PET-OMat-S (machine-learned potential) predicts that BaYCrNiO5 in P4mm has a volume per atom of 13.1 A^3/atom.
r2SCAN predicts that cubic Ba$_3$PbO$_5$ in P$\bar{4}$3m, No. 215 has a volume per atom of 21.3 A^3/atom.
r2SCAN gives ferroelectric LiTaO$_3$ a calculated direct band gap of 4.321 eV. As measured, LiTaO3 (R3c) has a smallest direct gap of 4.9 eV (298 K).
r2SCAN gives hexagonal Ni$_7$Ge in P$\bar{6}$m2, No. 187 ((0001) biaxial strain, ε$_∥$ = +3.6%, ε$_⊥$ = 0) (remark: doubtful) an E$_{strain}$ of 37.43 meV atom⁻¹ and a mean in-plane stress σ$_∥$ (positive = tensile) of 14.13 GPa.
PBEsol predicts that orthorhombic LiAg$_2$TaSe$_4$ in Ima2, No. 46 has an energy relative to the P$\bar{4}$2m ordering of 212.3 meV atom⁻¹.
mBEEF predicts that monoclinic ZrTiTe$_4$ in P2/m, No. 10 (remark: doubtful: the average over energy may be far from the value at the Fermi level itself, and can even change the other way) has a density of electronic states g(E) within roughly 0.2 eV on either side of the Fermi level of 0.300 states/eV per atom.
MS-B86bl gives monoclinic Ag$_4$SeF$_2$ in P2$_1$/m, No. 11 (remark: doubtful: it includes the strain energy of another functional's geometry) an E − E(I4/mmm) of -36.58 meV atom⁻¹.
MS-PBEl gives triclinic Ag$_2$BiGaSe$_4$ in P$\bar{1}$, No. 2 (P$\bar{1}$ configuration) (remark: doubtful: it includes the strain energy of another functional's geometry) an E$_f$ of -0.27 eV atom⁻¹.
r2SCAN predicts that SiN2 in Pa-3 (-1.2% biaxial strain in the (001) plane) has an electron effective mass of 0.66 m_e.
vdW-DF-cx gives Sr2FeTaO6 in P4/mmm a volume per atom of 12.4 A^3/atom. When Sr2FeTaO6 (P21/c) is measured, the volume is 12.57 Å³/atom (diffraction).
LDA predicts that CeMnFeGe2 in I-4m2 (remark: doubtful: the average over energy may be far from the value at the Fermi level itself, and can even change the other way) has a density of electronic states g(E) within roughly 0.2 eV on either side of the Fermi level of 1.714 states/eV per atom and a spin polarisation in the vicinity of the Fermi level of -40.83 %.
PBEsol predicts that orthorhombic GeSiC in Ima2, No. 46 has a volume per atom of 13.5 A^3/atom.
evGW0@r²SCAN predicts that rhombohedral KInBr$_3$ in R3, No. 146 (in the KInCl$_3$ lattice) has a calculated direct band gap of 3.112 eV.
PBEsol gives cubic BaPbScTiO$_6$ in F$\bar{4}$3m, No. 216 (remark: without LO-TO splitting) a highest optical phonon frequency at Γ of 749 1/cm.
MACE-MPA-0 (machine-learned potential) gives orthorhombic Rh$_5$Cu$_3$ in Cmmm, No. 65 a volume per atom of 13.5 A^3/atom.
r2SCAN predicts that cubic Ni$_2$CoSn in F$\bar{4}$3m, No. 216 has a calculated band gap of 0.00 eV.